crystal	space group	system	functional	remark	result	observed
trigonal ReMoS$_{2}$Se$_{2}$	P3m1, #156	-	rev-vdW-DF2	-	formation energy per atom -0.55 eV atom⁻¹	-
trigonal MoSnS$_{2}$Se$_{2}$	P3m1, #156	fixed ZrSnS$_{2}$Se$_{2}$ cell	rev-vdW-DF2	-	total magnetic moment per atom 0.14 Bohr magnetons per atom	-
Ta2Nb2CN3	P-6m2	+1.6% biaxial strain in the (0001) plane	DFT (PBE)	-	average volume per atom 11.2 Å³/atom	-
monoclinic LuScN$_{2}$	C2/m, #12	-	DFT (PBE)	doubtful: the gap is so narrow that the bands may be crossed or inverted	calculated minimum direct energy gap 0.803 eV	-
4H-SiC	P63mc	+2.4% biaxial strain in the (0001) plane	DFT (PBEsol)	-	calculated minimum direct energy gap 3.171 eV	unstrained SiC (cubic, F-43m): smallest direct gap 6.0 eV (300 K)
monoclinic ScTi$_{4}$TaGa$_{8}$	C2/m, #12	-2% [001] uniaxial strain	DFT (PBE)	-	longest Ti–X distance (X = first-shell neighbor) 2.756 Å; avg. transverse strain ε$_{T}$ 0.554 %	-
orthorhombic Cr$_{2}$OSeI$_{2}$	Pmm2, #25	fixed Cr$_{2}$OSI$_{2}$ cell	DFT (PBEsol)	-	total magnetic moment per atom 1.00 Bohr magnetons per atom	-
cubic TaCd$_{3}$	Pm-3m, #221	(001) plane strained biaxially by +0.5%	DFT (PBEsol)	-	electronic density of states near the Fermi level (within about 0.2 eV) 0.353 states/eV per atom; ⟨v$_{F}$⟩ 5.427 10⁵ m/s; E(ε) − E(0) 0.398 meV atom⁻¹; average in-plane normal stress (+ tensile, − compressive) 0.801 GPa	-
zinc-blende GaN	F-43m, #216	-	r2SCAN+D4	-	Hill shear modulus 116.4 GPa; E$_{Hill}$ 293.4 GPa; C$_{11}$ 292.8 GPa; C$_{12}$ 159.2 GPa; C$_{44}$ 168.9 GPa	C11 285 GPa (4.7 K, picosecond acoustics); GaN (F-43m): Young's modulus 293 GPa (film, Berkovich nanoindentation), C12 149 GPa (film, 515 nm, 295 K, surface Brillouin scattering), C44 157.7 GPa (film, 515 nm, 295 K, surface Brillouin scattering); GaN (P63mc): shear modulus 118 GPa
LaLuAl2O6	I-42m	-	DFT (PBEsol)	-	formation energy per atom -3.34 eV atom⁻¹	-
monoclinic In$_{2}$GeHfO$_{7}$	Cm, #8	-	DFT (PBEsol)	-	calculated E$_{g}$ 2.49 eV	-
trigonal HfNbCN	P3m1, #156	-	DFT (PBE)	-	electronic density of states near the Fermi level (within about 0.2 eV) 0.172 states/eV per atom; ⟨v$_{F}$⟩ 4.933 10⁵ m/s	-
BaSrHf2O6	P4/mmm	+2% uniaxial strain along [010], other dimensions held	PBE+D3(BJ)-ATM	-	electron effective mass 0.49 mₑ	-
rhombohedral CdInAlO$_{4}$	R3m, #160	-	DFT (PBEsol)	-	cell parameter a 3.321 Å; unit-cell edge length c 27.00 Å; ρ 6.149 g cm⁻³; average nearest-neighbor distance 1.997 Å; d$_{min}$(O–first shell) 1.844 Å; longest O–X distance (X = first-shell neighbor) 2.211 Å	-
Li7TaO6	R3	-	DFT (PBEsol)	-	ρ 4.204 g cm⁻³; average nearest-neighbor distance 1.919 Å; cell parameter a 5.532 Å; unit-cell edge length c 14.56 Å; average nearest-neighbor distance at the 6-coordinate Ta site 2.008 Å	-
rhombohedral CdHgS$_{2}$	R3m, #160	-	Stillinger-Weber (force field)	without LO-TO splitting	highest optical phonon frequency at Γ 370 cm^-1	-
WSSe	-	atomically thin sheet	DFT (PBEsol)	without LO-TO splitting	highest optical phonon frequency at Γ 419 cm^-1	-
NaBaLaTeO6	F-43m	-	PBE+D3(BJ)	doubtful	harmonic average of the effective mass of holes over crystal directions 1.474 mₑ	-
trigonal Sn$_{7}$Si$_{5}$	P3m1, #156	-	SevenNet-l3i5 (machine-learned potential)	-	formation energy per atom 0.17 eV atom⁻¹	-
monoclinic PdNi$_{3}$Si$_{4}$	Pm, #6	-	PET-OMat-S (machine-learned potential)	without LO-TO splitting	highest optical phonon frequency at Γ 404 cm^-1	-
ZnTe	-	(001) plane strained biaxially by +0.8%	DFT (PBEsol)	doubtful	static dielectric constant ε$_{0}$ 11.6	unstrained ZnTe (zincblende, F-43m): static permittivity 10.1 (single crystal)
rhombohedral NiFeO$_{3}$	R32, #155	-	revPBE	-	total magnetic moment per atom 0.00 Bohr magnetons per atom	-
gamma-TiAl	P4/mmm	-	PET-OMat-S (machine-learned potential)	-	energy per atom referenced to the CuPt-type structure -200.0 meV atom⁻¹	-
AgIn2	I4/mcm	-	DFT (PBE)	-	formation energy per atom 0.06 eV atom⁻¹	-